Computed values

Formula  Symmetry  Case  Method  Result  observed
wurtzite AlN  P63mc  -  r²SCAN  p-type doping limit above the valence-band top 0.20 eV; n-type doping limit below the conduction-band bottom -0.24 eV  -
wurtzite ZnO  P6₃mc  -  r²SCAN  calculated band gap 1.24 eV  band gap 3.2 eV (wurtzite)
Zn₂MgO₃  Imm2  -  AMSET in r2SCAN  mobility of electrons at 300 K 204 cm²/(V s); mobility of holes at 300 K 12 cm²/(V s)  -
ordered Ga₀.₂₅Al₀.₇₅N  I4̄2m  start: r²SCAN  GW (G0W0@r2SCAN)  calculated band gap 5.28 eV  Ga0.25Al0.75N (alloy, wurtzite, P63mc): band gap 5.25 eV (film, 300 K, deep-UV photoluminescence)
Pb  Fm3̄m  mu star: 0.09  anisotropic Eliashberg theory in PBEsol  superconducting temperature by anisotropic Eliashberg theory 5.7 K  superconducting temperature 7.18 K (bulk)
perovskite MoNaO₃  -  -  GGA-PBEsol  ratio of the cost of moving an electron between two ions to its orbitals' spread by hopping 0.53  -
EuLiN  P4₂/mmc  low: 30, high: 60, field: 5  HSE  temperature of the largest entropy change 88 K  -
zincblende ZnS  F4̄3m  -  r²SCAN  density 4.13 g/cm³; energy above competing phases -599 meV/atom; cohesive energy 3.19 eV/atom  density 4.08 g/cm³ (zincblende, theoretical (fully dense)), cohesive energy 609 kJ/mol (zinc blende)
NbKO₃  P4mm  -  HSE  lattice constant of the cubic crystal in HSE06 3.981 Å; lowest polar frequency in HSE06 -245 cm⁻¹, negative if imaginary; depth of the deepest polar well in HSE06 68.7 meV per formula unit; polarisation at the well's bottom in HSE06 56.8 μC/cm²; polar mode's effective charge in HSE06 11.70 e  -
monoclinic Ga₂O₃  -  density: 18, kelvin: 300, masses: electron 0.26 hole 7.56  py-sc-fermi  log10 of the free holes per cm³ at 300 K 2.7  -
MgEu₂H₆  P3̄m1  -  r²SCAN  largest atomic moment 6.70 μB; magnetisation 1.60 T; lead of parallel spins over the best other order 17 meV per magnetic atom  -
LiMnPO4  Pna21  -  r²SCAN  formation energy -2.40 eV per atom  -
cubic SrMoO3  Pm-3m  -  r²SCAN  density 6.07 g/cm³; energy above competing phases -7 meV/atom; cohesive energy 5.83 eV/atom; states at Fermi level 0.28 per eV per atom  density 6.127 g/cm³ (cubic perovskite, theoretical density)
perovskite PdRbF₃  -  -  HSE  coupling between nearest neighbours by HSE06 (positive if antiferromagnetic) 47.37 meV  -
FeLiPO₄  Pnma  element: Li  PBEsol with each end's own U, and no V  mean voltage for removing all the Li, by PBEsol+U 3.78 V  -
MnLiSiO₄  Imma  -  r²SCAN  formation energy -2.50 eV per atom  -